Q: What does PET-OMat-S (machine-learned potential) give for W₂NiP₃ [C2/m]?
A: The volume is 14.2 Å³ per atom.

Q: What does PBEsol give for Mg₄Rh₅Zn [P4/mmm]?
A: The volume is 14.3 Å³ per atom.

Task: estimate the HSE06+D3 result for YInS₃ [Cm].
Answer: volume 25.5 Å³ per atom

Task: estimate the PET-OMat-S (machine-learned potential) result for Ga2Al3AsSb4 [Cm].
Answer: volume 28.8 Å³ per atom

Task: estimate the MACE-MPA-0 (machine-learned potential) result for delta-LiAlO₂.
Answer: volume 8.1 Å³ per atom
In the lab, LiAlO2 (P41212) shows a volume of 10.52 Å³/atom (diffraction).

Q: What does PBEsol give for Sn₃Si₃N₈ [Pm]?
A: The volume is 13.2 Å³ per atom.

Q: What does PBEsol give for MgCd2ZnTe4 [P-42m]?
A: The volume is 32.4 Å³ per atom.

Q: What does PBEsol give for VCr₃Fe₁₀ [Amm2]?
A: The volume is 11.0 Å³ per atom.

Q: What does MACE-MPA-0 (machine-learned potential) give for VIr₃ [P6₃/mmc]?
A: The volume is 14.0 Å³ per atom.
Experiment gives VIr3 (Pm-3m) a volume of 13.83 Å³/atom (diffraction).

Task: estimate the PBEsol result for GaAl₃P₂Sb₂ [Cm].
Answer: volume 24.4 Å³ per atom

Task: estimate the PBEsol result for Fe₂Mo [P6₃/mmc] (remark: doubtful).
Answer: volume 11.7 Å³ per atom

Task: estimate the LDA result for Cs₄HF₂Br [Pmmm].
Answer: volume 30.2 Å³ per atom

Q: What does PBEsol give for CsRbBi₂O₅ [P1]?
A: The volume is 22.7 Å³ per atom.

Q: What does PBEsol give for Zn3HgV4O14 [C2]?
A: The volume is 12.7 Å³ per atom.

Q: What does PET-MAD-S 1.6 (machine-learned potential) give for Ga₂Se₃ [I4₁md]?
A: The volume is 27.9 Å³ per atom.
In experiments on Ga2Se3 (Cc), the volume is 24.56 Å³/atom (diffraction).

Task: estimate the MACE-MPA-0 (machine-learned potential) result for FeGe₃ [P1̄].
Answer: volume 15.8 Å³ per atom